According to r2SCAN, FeNi (space group Pnma) has an atomic volume of 11 Å^3/atom. Experiment gives FeNi (P4/mmm) a volume of 11.49 Å³/atom (diffraction).

According to r2SCAN, TiCuGaGe (space group P4/nmm) has an occupation n_3d per Ti atom of 3.0, a barycentre of the filled part of the Ti 3d band referenced to the Fermi energy of -1.79 eV, an occupation n_3d per Cu atom of 9.7, a barycentre of the filled part of the Cu 3d band referenced to the Fermi energy of -3.57 eV, an occupation n_4s per Ga atom of 1.1 and a barycentre of the filled part of the Ga 4s band referenced to the Fermi energy of -6.25 eV.

At the r2SCAN shifted to the HSE06 gap + spin-orbit coupling level, AgBiSBr₂ (space group Cmcm) shows a theoretical absorption threshold measured from the band-gap energy of 0.27 eV, an energy at which direct absorption first reaches 10 per micrometre of 2.09 eV, an optical absorption coefficient for vertical transitions at a wavelength of 589 nm of 10 per μm and a theoretical maximum power conversion efficiency of a 0.5 μm thick solar cell from direct absorption of 25.3 %.

According to r2SCAN, Mg₂ZrPt (space group F4̄3m) has an atomic volume of 18 Å^3/atom.

According to r2SCAN+U, Li2VF5 (space group C2/c) has an energy above hull (E_hull) of 2 meV per atom and a density of 3.18 g/cc.

At the r2SCAN level, La2YRu (space group Cmcm) shows a λ_dip (reflectance) of 650 nm and a reflectance at the dip of 53 %.

At the r2SCAN level, Sr₂NiRuZn₆ (space group R3̄m) shows a σ_abs/V for a small spherical nanoparticle in water at λ = 400–700 nm of 20 μm²/μm³ and a σ_abs/V for a small spherical nanoparticle in water at λ = 700–1350 nm of 7.6 μm²/μm³.

According to r2SCAN, TaAl (space group P2₁/m) has an electronic density of states N(E_F) with SO coupling of 0.47 per eV per atom and a cohesive energy E_c including the spin-orbit interaction of 5.83 eV atom⁻¹.